Computed values

Task: estimate the GFN1-xTB (tight binding) result for AlGa3In2N6 (space group Cm).
Answer: Debye temperature Θ_D from the average sound velocity 382.6 K

Task: estimate the MEAM (force field) result for PdNi (space group R-3m) (+2% biaxial strain in the (0001) plane, other dimensions held).
Answer: strain energy per atom 13.21 meV per atom and average of the two in-plane principal stresses (tension taken as positive) 7.529 GPa

Task: estimate the PBE+U result for MnO2 (space group Pa-3) (spins alternating (001) planes).
Answer: net magnetization 0.00 μB/atom

Q: What does AM05 give for NbHfSrBaO6 (space group I-4m2)?
A: The calculated energy band gap is 0.00 eV.

Q: What does PBE+D3(BJ) give for CdSnS2 (space group R3m) (-0.75% uniaxial strain along [1-100])?
A: The hole conductivity effective mass (directional harmonic mean) is 0.427 m0, the strain energy per atom is 0.189 meV per atom and the longitudinal stress in uniaxial tension (+) or compression (−) is -0.241 GPa.

Task: estimate the PBEsol result for Nb2ZrN3 (space group P-3m1) (remark: doubtful: it includes the strain energy of another functional's geometry).
Answer: formation energy -1.64 eV/atom

Q: What does PBEsol give for Na6CTe (space group P-6m2)?
A: The formation energy is 0.21 eV/atom.

When ZnGeN2 (Pna21) is measured, the volume is 11.40 Å³/atom (diffraction).
Task: estimate the MACE-MPA-0 (machine-learned potential) result for orthorhombic ZnGeN2 (space group Pna21).
Answer: V/N 11.8 Å3/atom

Q: What does PBEsol give for NaSbHf2O6 (space group I-42m)?
A: The a-axis length is 5.579 Å, the length of lattice vector c is 8.203 Å, the crystal density is 7.775 g/cm3 and the mean NN distance is 2.143 Å.

Q: What does PBEsol give for TiLa4CAs4 (space group P-6m2)?
A: The a-axis length is 9.270 Å, the length of lattice vector c is 4.194 Å, the crystal density is 4.869 g/cm3, the mean NN distance is 2.482 Å, the min. La–1NN distance is 2.474 Å and the distance from lanthanum to the furthest atom in its first coordination sphere is 2.867 Å.

Q: What does PW91 give for ZnSc2SiO6 (space group I4/m)?
A: The calculated E_g^dir is 2.244 eV.

Experimentally, SiO2 (P3121) has a band gap of 8.9 eV (α-quartz).
Task: estimate the PBE+D3(BJ) result for low quartz (SiO2).
Answer: calculated energy band gap 5.86 eV

Task: estimate the PBE result for ordered CoGe0.4Si0.6 (space group P4/mmm) (ε_biax = -0.5% in the (001) plane).
Answer: net magnetization 0.29 μB/atom

Q: What does PBE+D3(BJ) give for ordered MoS1.25Se0.75 (space group Pm) (ε_biax = -0.8% in the (001) plane)?
A: The V/N is 18.0 Å3/atom.

Task: estimate the PET-OMat-S (machine-learned potential) result for ordered Ga0.875Al0.125As (space group P3m1).
Answer: V/N 23.8 Å3/atom

Q: What does PBE+rVV10L give for AlIn3Sc3N7 (space group Cm) (ε_biax = +2% in the (001) plane)?
A: The calculated energy band gap is 1.30 eV.

Task: estimate the WC result for HfSi3O8 (space group C2) (remark: doubtful).
Answer: hole conductivity effective mass (directional harmonic mean) 2.056 m0

Experimentally, unstrained Li2MnO3 (C2/m) has a volume of 8.24 Å³/atom (diffraction).
Q: What does LDA give for layered Li2MnO3 (space group C2/m) (+0.8% uniaxial strain along [010])?
A: The V/N is 7.8 Å3/atom.

Q: What does HSE06@PBE give for ZrPbO3 (space group Pnma)?
A: The calculated energy band gap is 3.80 eV.

Q: What does PBE give for HgBa2Ca2Cu3O8 (space group P4/mmm) (+1% biaxial strain in the (001) plane, other dimensions held)?
A: The strain energy per atom is 2.297 meV per atom and the average of the two in-plane principal stresses (tension taken as positive) is 2.601 GPa.

Task: estimate the r2SCAN result for ordered Hf0.5Zr1.5Cu (space group P2/m) (+4.5% [001]/[010] shear strain).
Answer: calculated energy band gap 0.00 eV

Q: What does Stillinger-Weber (force field) give for 4H-ZnS (space group P63mc) (+1.6% biaxial strain in the (10-10) plane)?
A: The strain energy per atom is 2.880 meV per atom and the average of the two in-plane principal stresses (tension taken as positive) is 1.470 GPa.

Task: estimate the PET-OMat-S (machine-learned potential) result for Nb2Ti3N5 (space group I4/mmm).
Answer: V/N 10.3 Å3/atom

In the lab, MnKF3 (Pm-3m) shows a bulk modulus of 63.22 GPa (perovskite, single crystal, 298 K, isothermal, ultrasonic pulse).
Task: estimate the MACE-MPA-0 (machine-learned potential) result for cubic MnKF3 (remark: not the ground state).
Answer: K_0 58 GPa